Calculations on Na$_{2}$BaMgP$_{2}$O$_{8}$ [No. 147] with hybrid DFT (HSE06) yield a length of lattice vector a of 5.306 angstrom and a cell length c of 7.004 angstrom. Experimentally, it has a = 5.304, c = 6.992 Å (diffraction).
With DFT (r2SCAN), we obtain for Sn$_{2}$Si$_{5}$ (tin silicide) [No. 1] a near-Fermi-level density of states (DOS, window half-width ≈ 0.4 eV) of 0.079 states/eV per atom.
With DFT (PBEsol), we obtain for In$_{5}$GaAs$_{2}$Sb$_{4}$(100) surface [No. 5] (film thickness 13.4 Å) an E$_{vac}$ − E$_{CBM}$ of 4.37 eV.
Calculations on ZnN$_{6}$ (zinc nitride) [No. 5] with hybrid DFT (HSE06) yield a length of lattice vector a of 11.17 angstrom, a b lattice parameter of 5.782 angstrom and a cell length c of 7.276 angstrom.
Calculations on Y$_{3}$Si (yttrium silicide) [No. 62] with DFT (PBEsol) yield an E$_{form}$ of -0.46 eV/atom.
Calculations on the (0001) surface of Pu2TaRh9 [P-3m1] (6.8 Å film) with DFT (r2SCAN) yield a work function Φ of 3.94 eV.
With DFT (PBEsol), we obtain for the (010) surface of Cs4RuO4 [C2/m] (9.9 Å film) a maximum local spin moment of 1.102 Bohr magnetons.
Calculations on ordered InP$_{0.125}$As$_{0.875}$ [No. 25] with DFT (LDA) yield a theoretical E$_{LUMO}$ − E$_{HOMO}$ of 0.000 eV.
Calculations on neutral V$_\text{Ge}$ (site 2 of 2) in Si$_{2}$CGe [No. 26] (simulation box of 32 atoms) with DFT (LDA) yield a near-Fermi-level density of states (DOS, window half-width ≈ 0.4 eV) of 0.127 states/eV per atom.
Calculations on an ultrathin sheet of CoS$_{2}$O$_{6}$F$_{2}$ [No. 147] (number of layers: 1) with PBEsol+DMFT yield a long-time d-shell moment in the paramagnet (maximum over sites) of 2.876 Bohr magnetons and a largest equal-time local magnetic moment of any d shell of 2.899 Bohr magnetons.
Calculations on Cl$_\text{Se}$ (site 2 of 3) in Y$_{6}$AsSe$_{5}$ [No. 12] (site fraction 1/15) with r2SCAN+rVV10+SOC (remark: doubtful: it includes the strain energy of another functional's geometry) yield an energy of substitution of 1.25 eV.
With hybrid DFT (HSE06), we obtain for B substituting for C (next to 3 Hf and 3 Ti) in Hf3TiC2S2 [P3m1] (1 in 8) a near-Fermi-level density of states (DOS, window half-width ≈ 0.4 eV) of 0.172 states/eV per atom.
With PET-OMAD-S (machine-learned potential), we obtain for neutral V$_\text{N}$ (next to 1 Hf and 5 Ti) in HfTi$_{2}$N$_{3}$ (hafnium titanium nitride) [No. 129] (48-atom cell, chemical potentials of the pure elements) a formation energy E$_{f}$ of 2.85 eV.
With hybrid DFT (HSE06), we obtain for Ag$_{3}$Zn$_{3}$Al$_{2}$ intermetallic [No. 12] a near-Fermi-level density of states (DOS, window half-width ≈ 0.4 eV) of 0.213 states/eV per atom.
With SevenNet-l3i5 (machine-learned potential), we obtain for Au$_\text{Nb}$ in Nb$_{2}$C (niobium carbide) [No. 164] (site fraction 1/18) an energy of substitution of 1.99 eV.
With DFT (LDA), we obtain for tetragonal CeC$_{2}$(110) surface [No. 139] (film thickness 15.7 Å) (remark: doubtful: it includes the strain energy of another functional's geometry) a specific surface energy of 0.96 J/m^2.
With PBEsol+DMFT, we obtain for Cr substituting for Mn (site 1 of 3) in MnGa [R-3m] (1 in 13) a long-time d-shell moment in the paramagnet (maximum over sites) of 2.916 Bohr magnetons and a largest equal-time local magnetic moment of any d shell of 3.243 Bohr magnetons.
Calculations on Te$_\text{Zn}$ (6-fold site) in Zn$_{2}$TiO$_{4}$ (zinc titanium oxide) [No. 95] (site fraction 1/8) with PBEsol+SOC (remark: doubtful: the moment doesn't fit the electron count, so bands are partly filled on this k-mesh) yield a total spin moment per cell of 1.887 Bohr magnetons, a maximum local spin moment of 0.647 Bohr magnetons and a maximum on-site orbital magnetic moment (absolute value) of 0.021 Bohr magnetons.
Calculations on Na$_\text{Ta}$ in Ba$_{2}$LaTaO$_{6}$ (barium lanthanum tantalum oxide) [No. 148] (site fraction 1/4) with r2SCAN+rVV10 (remark: doubtful) yield a total spin moment per cell of 2 Bohr magnetons.
With DFT (r2SCAN), we obtain for a (100)-oriented surface of Hf$_{3}$NiGe$_{2}$ (hafnium nickel germanide) [No. 62] (film thickness 5.3 Å) a near-Fermi-level density of states (DOS, window half-width ≈ 0.2 eV) of 0.738 states/eV per atom.
Calculations on ordered Hf$_{0.5}$Zr$_{0.5}$Mo$_{2}$O$_{8}$ [No. 6] with DFT (r2SCAN) yield a harmonic mean of the directional hole effective masses of 2.818 m_0 and a mixing enthalpy with respect to Pmn21 ZrMo$_{2}$O$_{8}$ and Pmn21 HfMo$_{2}$O$_{8}$ of 0.084 meV/atom.
Calculations on a (010)-oriented surface of CdHgZnSe$_{3}$ (cadmium mercury zinc selenide) [No. 8] (film thickness 6.3 Å) with DFT (PBEsol) yield a theoretical bandgap of 1.27 eV.
With WC, we obtain for a (10$\bar{1}$0)-oriented surface of CoPt$_{5}$ intermetallic [No. 189] (film thickness 8.2 Å) a total magnetic moment per atom of 0.61 μB/atom.
With rVV10, we obtain for a (100)-oriented Zn3SSeTe surface [Imm2] (d_slab = 8.1 Å) a theoretical smallest direct gap of 1.378 eV.